First-principles data

With LAK, we obtain for SnCSi4 (space group Cm) a DOS within ~0.4 eV of EF of 0.126 states/eV per atom.

With GGA-PBEsol, we obtain for a W2MoSi6(100) slab (space group C2/m) (film thickness 15.7 Å) (remark: doubtful: it includes the strain energy of another functional's geometry) an E_surf of 2.82 J/m2.

Calculations on Ti3Pb (space group P63/mmc) with GGA-PBE (remark: doubtful: it includes the strain energy of another functional's geometry) yield an E_f of -0.03 eV per atom.

Calculations on CoNiO4 (space group P2/m) with GGA-PBEsol yield a net spin moment of 0.15 Bohr magnetons per atom.

With r²SCAN, we obtain for N_O (next to 2 Sn) in Ba3Ti2SnO9 (space group Cmm2) (doped with 11.1% nitrogen) a net spin magnetisation per cell of 1 Bohr magnetons and a largest on-site spin moment of 0.581 Bohr magnetons.

With HSE, we obtain for Bi_S in W2SSe3 (space group P3m1) (1/4 substitution) (remark: doubtful: the moment doesn't fit the electron count, so bands are partly filled on this k-mesh) a calculated largest eigenvalue gap in the neighborhood of the Fermi level of 0.991 eV, a calculated highest occupied to lowest unoccupied eigenvalue gap of 0.000 eV, a net spin magnetisation per cell of 0.514 Bohr magnetons and a largest on-site spin moment of 0.108 Bohr magnetons.

Calculations on rhombohedral BiFeO3 (space group R3c) with HSEsol yield a calculated largest eigenvalue gap in the neighborhood of the Fermi level of 3.442 eV, a calculated highest occupied to lowest unoccupied eigenvalue gap of 3.442 eV and a largest on-site spin moment of 4.118 Bohr magnetons. Measurements on BiFeO3 (R3c) find an ordered moment of 3.8 μB (for Fe, approximate).

Calculations on zinc-blende GaN with HSE06@PBE yield a calculated Eg (direct) of 3.011 eV. In the lab, it shows a band gap of 3.23 eV (zincblende, direct, modulated photoreflectance).

Calculations on a HfSnO4(010) slab (space group P21/m) (film thickness 5.2 Å) with GGA-PBEsol yield a mean distance to the closest neighbouring atom of 2.018 Å, a slab thickness between the outermost nuclei of 4.361 Å and a min. internuclear distance of 1.957 Å.

Calculations on the (0001) surface of GdH3O3 (space group P63/m) (3.6 Å film) with GGA-PBE yield an E_surf of 0.18 J/m2.

Calculations on Co4HfZrSi4 (space group Cmmm) with r²SCAN (remark: doubtful: it includes the strain energy of another functional's geometry) yield an E_f of -0.74 eV per atom.

With r2SCAN+D3(BJ), we obtain for a two-dimensional structure of Sb4SeTe5 (space group P2/m) (2-layer) a mean distance to the closest neighbouring atom of 2.993 Å, a distance between the outermost atomic planes of 17.67 Å and an average interlayer spacing of 10.31 Å.

With DFT-LDA, we obtain for a HfZrN2(11-20) slab (space group P-6m2) (film thickness 9.4 Å) a DOS within ~0.2 eV of EF of 0.496 states/eV per atom.

With optB88-vdW, we obtain for a HfTiSi4(110) slab (space group F222) (film thickness 6.3 Å) a DOS within ~0.2 eV of EF of 0.517 states/eV per atom.

Calculations on Na2CaV4O12 (space group P4/nbm) with GGA-PBEsol yield a theoretical density of 3.010 g/cc, a mean distance to the closest neighbouring atom of 1.801 Å, an a-axis lattice constant of 10.35 Å, a c-axis lattice parameter of 4.963 Å and a Ca–neighbour distance averaged over the 8 closest atoms of 2.433 Å. In the lab, it shows a = 10.438, c = 4.939 Å (powder diffraction).

Calculations on Ti3Sn2Sb2 (space group C2/m) with GGA-PBEsol yield a DOS within ~0.2 eV of EF of 0.855 states/eV per atom.